Simulation summary

DFT-PBE run on tungsten(VI) sulfide (Pm-3m) finished: cell volume per atom = 26 A^3/atom
DFT (r2SCAN) run on CuAlTi2O6 (R3), +1.2% biaxial strain in the (0001) plane finished: cell volume per atom = 10 A^3/atom
PBE+D3(BJ) run on Cu2InAlS4 (I-4) finished: cell volume per atom = 20 A^3/atom
DFT-PBE run on W2MoTaN4 (P3m1) finished: cell volume per atom = 10 A^3/atom
DFT-PBE run on ordered Si0.5Ge0.25Sn0.25 (R3m), -0.5% [11-20] uniaxial strain finished: cell volume per atom = 25 A^3/atom
DFT-PBE run on sodium zinc orthosilicate (Pc), (001) biaxial strain, ε = +2.4% finished: cell volume per atom = 13 A^3/atom [experiment: unstrained Na2ZnSiO4 (Pc): volume = 12.51 Å³/atom (diffraction)]
MACE-MPA-0+D3(BJ) (machine-learned potential) run on 15R-ZnS (R3m) finished: cell volume per atom = 20 A^3/atom [experiment: volume = 19.85 Å³/atom (15-layer polytype, diffraction)]
DFT-PBE run on ordered Mg0.5Hg0.5F2 (Cmmm), (100) biaxial strain, ε = -0.8% finished: cell volume per atom = 14 A^3/atom